DFT results

formula, space group, case, theory, remark, enthalpy of formation [eV/atom], lab value
cubic MgCr₂O₄, Fd3̄m, -, HSEsol, -, -2.6, "formation enthalpy -2.6408 eV/atom (picrochromite, 298.15 K)"
mohite (Cu₂SnS₃), -, -, optB86b-vdW, -, -0.4, "formation enthalpy -263.8 kJ/mol (powder, measured enthalpy of 2CuS + SnS reaction)"
half-Heusler YNiSb, -, -, "r²SCAN, corrected for spin-orbit coupling", -, -1.0, -
α-Mn₃O₄, -, -, revPBE, -, -1.5, formation enthalpy -1387.8 kJ/mol (298 K)
monoclinic SbTeI, C2/m, -, PBE+D3, -, -0.2, "formation enthalpy -55.9 kJ/mol (at 298 K, by electromotive force measurements)"
KVO3, Pbcm, -, PBE+U, -, -2.4, "formation enthalpy -1170 kJ/mol, or -2.425 eV/atom (orthorhombic)"
Cs2ZnGe3S8, P21/c, -, vdW-DF-cx, it relaxed far from the starting structure, -0.8, -
marcasite FeTe2, Pnnm, -, revPBE+D3, -, -0.3, "formation enthalpy -17.2 kcal/mol, or -0.249 eV/atom (298 K)"
LiYF4, I41/a, -, SCAN, -, -4.1, -
chalcopyrite CdSnAs₂, -, -, r²SCAN+rVV10, -, -0.2, formation enthalpy -60.7 kJ/mol
orthorhombic CsSnI₃, Pnma, -, LAK, it relaxed far from the starting structure, -1.0, -
monoclinic CuHg(SeO₃)₂, P2₁/c, -, PBE0, -, -0.7, -
cubic ZrW₂O₈, P2₁3, -, PBE0, -, -2.5, -
tetragonal BaO₂, -, -, r²SCAN+D4, -, -2.1, "formation enthalpy -634.2 kJ/mol (298 K, Kubaschewski thermochemical tables)"
BaHgS2, Pmc21, -, vdW-DF-cx, -, -1.3, -
β-brass (CuZn), Pm-3m, -, MS2, -, -0.1, formation enthalpy -23.9 kJ/mol
trigonal Mg₃Sb₂, -, structure relaxed with r2SCAN+rVV10, RPA, -, -0.5, formation enthalpy -300.1 kJ/mol
BaMn2P2, I4/mmm, -, r²SCANh, -, -1.1, -
zinc-blende InAs, F-43m, -, optB86b-vdW, -, -0.2, "formation enthalpy -58.6 kJ/mol, or -0.304 eV/atom (298 K)"
orthorhombic BaMgF₄, Cmc2₁, -, r²SCAN0, -, -4.1, -
cubic KNbO₃, -, -, HSEsol, -, -2.7, "KNbO3 (orthorhombic perovskite, Amm2): formation enthalpy -1336 kJ/mol (powder, 298 K, oxide melt solution calorimetry with thermochemical cycle)"
kamiokite (Fe₂Mo₃O₈), -, -, BEEF-vdW, -, -1.6, -
rock salt EuO, -, -, "PET-OMat (a learned potential that was trained on PBE), at its own relaxed structure and not DFT's", -, -2.8, "formation enthalpy -589.9 kJ/mol (cubic, 298 K)"
α-LaC₂, -, -, revPBE+D3, -, -0.2, formation enthalpy -17 kcal/mol (298 K)